First-principles data

formula	space group	system	method	remark	result	experiment
FeSi	P63/mmc	NiAs-type before relaxation	HSE06	doubtful	maximum site-projected spin moment 2.154 μB	-
Cr2O3	R-3c	-	PBEsol	-	maximum site-projected spin moment 2.432 μB	ordered moment 2.8 μB (corundum, for Cr, neutron diffraction)
Fe2AsO5	I41/amd	same cell size and shape as Fe2PO5	PBE	-	maximum site-projected spin moment 3.825 μB	-
ordered MnSe0.5Te0.5	P-6m2	-	r²SCAN	-	maximum site-projected spin moment 4.150 μB	-
Fe3Cr2InO9	Cmcm	-	r²SCAN	-	maximum site-projected spin moment 4.000 μB	-
Bi2MnTe4	-	2D form	PBEsol	-	maximum site-projected spin moment 4.108 μB	-
MnSbSe2I	C2/m	+4.5% biaxial strain in the (001) plane	PBE	-	maximum site-projected spin moment 4.334 μB; E(ε) − E(0) 18.65 meV per atom; mean biaxial stress (tension positive) 2.210 GPa	-
MnZnTe2	P-4m2	-	revPBE	-	maximum site-projected spin moment 3.948 μB	-
VTi3O8	C2/m	under uniaxial strain of -1.5% in the [010] direction	PBEsol	-	maximum site-projected spin moment 0.655 μB; E(ε) − E(0) 2.797 meV per atom; uniaxial normal stress (compression negative) -5.921 GPa	-
Nb2FeAlBa4O12	Amm2	under uniaxial strain of +4.5% in the [010] direction	vdW-DF-cx	-	maximum site-projected spin moment 3.876 μB	-
Sr2Cr2In	C2/c	-	PBE	-	maximum site-projected spin moment 3.760 μB	-
Ir5VSc2C2	P4/mbm	-	PBE	-	maximum site-projected spin moment 0.000 μB	-
Co2Rb2As2O7	Imm2	-	r²SCAN	-	maximum site-projected spin moment 2.870 μB	-
Mn2La2O3Se2	I4/mmm	under uniaxial strain of -2% in the [100] direction	PBEsol	-	maximum site-projected spin moment 3.583 μB; E(ε) − E(0) 2.969 meV per atom; uniaxial normal stress (compression negative) -2.799 GPa	unstrained Mn2La2O3Se2 (tetragonal layered, I4/mmm): ordered moment 4.5 μB (for Mn, neutron powder diffraction)
CaCrCl5	C2/c	spins ferromagnetic	PBE	-	maximum site-projected spin moment 3.065 μB	-
Ni2Na2O3	P21/c	-	r²SCAN	-	maximum site-projected spin moment 1.550 μB	-
Ti2NiFeO6	R3	+2% (0001) biaxial strain	HSE06	-	maximum site-projected spin moment 3.690 μB	-
Co2GaO4	I41/amd	-	PBE+U	-	maximum site-projected spin moment 2.940 μB	-
CsBe3CoF9	P-6c2	-	PBE+U	-	maximum site-projected spin moment 2.820 μB	-
Mn4Ti2O9F2	C2/m	-	PBE+U	-	maximum site-projected spin moment 4.030 μB	-
CoLaSi2O7	Cmme	-	r²SCAN	-	maximum site-projected spin moment 1.880 μB	-
RbCoPBr	Cc	-	PBEsol	-	maximum site-projected spin moment 1.529 μB	-
FeZrBa2O6	Fm-3m	-	PBE	-	maximum site-projected spin moment 3.141 μB	-
VMg4N4	P-43m	-	HSE06	doubtful: the run may have ended in a false, metastable or unconverged electronic or spin state	maximum site-projected spin moment 1.242 μB	-
In2EuAs2	P63/mmc	-	PBE+D3(BJ)+U	-	maximum site-projected spin moment 6.730 μB	-
Zn5CuO6	P3m1	+2.25% [11-20]/[0001] shear strain	PBEsol	-	maximum site-projected spin moment 0.231 μB; E(ε) − E(0) 0.568 meV per atom; shear stress 0.678 GPa	-
V2MnO6	C2/m	external pressure of 4 GPa	PBE	-	maximum site-projected spin moment 4.173 μB	-
ordered K0.5Rb0.5MnF3	Fm-3m	-	PBEsol	-	maximum site-projected spin moment 4.151 μB	-
Ba2VGaO5	Ima2	-	PBE+U	-	maximum site-projected spin moment 1.880 μB	-
SnPtEu	Pnma	-	PBE+U	-	maximum site-projected spin moment 6.730 μB	-
Al4FeHgO8	F-43m	-	PBE	-	maximum site-projected spin moment 3.612 μB	-
GeCrTe3	-	2D form	PBE	-	maximum site-projected spin moment 2.854 μB	-